Calculated properties

Compound, Symmetry, System, Method, Remark, Result, measured
ordered PbSe0.5Te0.5, #6, "+3% biaxial strain in the (010) plane, other dimensions held", r2SCAN meta-GGA, -, electron effective mass 0.26 m_e, -
ordered FeS0.5Se0.5, #99, -, DFT-LDA, -, V/N 15.7 Å^3/atom, -
Rb6BiAs, #123, at 4.5 GPa, DFT (PBE), -, a-axis lattice constant 5.761 Å; unit-cell edge length c 8.259 Å; density ρ 4.826 g cm⁻³; mean NN distance 3.515 Å; shortest Rb–X distance (X in the first shell) 3.485 Å; first-shell Rb bond distance (max.) 4.337 Å, -
ZrTiCr2Fe2, #38, -2% biaxial strain in the (010) plane, DFT (PBE), -, a-axis lattice constant 7.980 Å; unit-cell edge length b 4.997 Å; unit-cell edge length c 8.126 Å; density ρ 7.271 g cm⁻³; mean NN distance 2.479 Å; shortest Cr–X distance (X in the first shell) 2.309 Å, -
Pb2CGe, P-4m2, -, r2SCAN meta-GGA, doubtful, Fermi-surface average of vF 4.737 10⁵ m/s, -
beta-Cu2HgI4, #121, "+2.4% biaxial strain in the (100) plane, other dimensions held", GFN1-xTB (tight binding), -, calculated E_gap 2.93 eV, "Cu2HgI4 (I-42m): band gap 1.96 eV (film, optical measurement)"
trigonal K3NaCr2O8, -, -1% uniaxial strain along [0001], DFT (PBE), -, a-axis lattice constant 5.962 Å; unit-cell edge length c 7.548 Å; density ρ 2.660 g cm⁻³; mean NN distance 1.935 Å; shortest Na–X distance (X in the first shell) 2.396 Å; first-shell Na bond distance (max.) 2.396 Å, "unstrained K3NaCr2O8 (hexagonal, P-3m1): density 2.767 g/cm³; unstrained K3NaCr2O8 (P-3m1): a = 5.857, c = 7.521 Å (diffraction)"
Ta10Ge3Si3, Fmm2, +1% uniaxial strain along [100], WC, -, calculated E_gap 0.00 eV, -
HfO2, P42/nmc, -, PET-OMAD-S (machine-learned potential), -, bulk modulus 182 GPa, "HfO2 (PbCl2 type, Pnma): bulk modulus 340 GPa"
Cd3S2Se, #156, -1% biaxial strain in the (10-10) plane, DFT (PBEsol), -, directional harmonic mean hole mass ⟨1/mh*⟩⁻¹ 0.275 m_e; ΔE vs. the undeformed cell 1.376 meV/atom; direction-averaged in-plane stress σip (positive for tension) -0.773 GPa, -
LiAg2Al, #123, -, r2SCAN meta-GGA, without LO-TO splitting, highest phonon wavenumber at q = 0 (without LO–TO splitting) 364 cm-1, -
ordered Hf0.75Zr0.25Se2, #111, -, SevenNet-l3i5 (machine-learned potential), -, lowest ω_opt(Γ) (< 0 if imaginary) -30.40 cm-1, -
cubic Laves phase NaAu2, -, -, DFT (PBEsol), -, V/N 20.1 Å^3/atom, volume 20.16 Å³/atom (diffraction)
Zn6GaAl3O12, Cm, -, DFT (PBE), -, E_f -1.92 eV atom⁻¹, -
BaMg2Bi2, #164, -1.2% uniaxial strain along [0001], DFT-LDA, -, lowest ω_opt(Γ) (< 0 if imaginary) 52.65 cm-1, -
cubic CsI, -, "-3.6% biaxial strain in the (110) plane, other dimensions held", DFT (PBE), -, ΔE vs. the undeformed cell 11.34 meV/atom; direction-averaged in-plane stress σip (positive for tension) -1.091 GPa, -
wurtzite Si0.5Ge0.5, #186, -, HSE06 hybrid DFT, -, calculated minimum direct band gap 1.046 eV, -
KLiTa2O6, #155, at 1.5 GPa, PET-MAD-S 1.6+D3(BJ) (machine-learned potential), -, V/N 11.8 Å^3/atom, -
CuTe2Br, -, sheet, DFT (PBEsol), -, conduction band minimum below the vacuum level 4.17 eV, -
NbNiSi, F-43m, -, AM05, -, lowest ω_opt(Γ) (< 0 if imaginary) 263.1 cm-1, -
LaMnSi2, #63, -3% biaxial strain in the (100) plane, DFT (PBEsol), -, net magnetic moment μ 0.43 μ_B/atom, "LaMnSi2 (Cmcm): net moment 0.45 μB/atom (extrapolated to infinite field, at 4.2 K, by magnetic measurements, on a polycrystal)"
ZrMoTi2O8, #21, -, DFT (PBE), -, V/N 12.8 Å^3/atom, -
HfAlC2, P4/mmm, -, DFT (PBE), -, V/N 11.6 Å^3/atom, -
Mn3PtN, #166, at 16 GPa, DFT (PBEsol), -, V/N 10.1 Å^3/atom, Mn3PtN (Pm-3m) at ambient pressure: volume 12.53 Å³/atom (diffraction)